{"formula": "Pb3O4 (trilead tetraoxide)", "sg": "Pbam", "xc": "DFT-HSE06", "energy of formation [eV/atom]": -0.91, "observed": "Pb3O4 (P42/mbc): formation enthalpy = -718.6 kJ/mol (298 K, Kubaschewski thermochemical tables)"}
{"formula": "TaZn2Al", "sg": "P4/mmm", "xc": "DFT-r2SCAN", "energy of formation [eV/atom]": -0.21}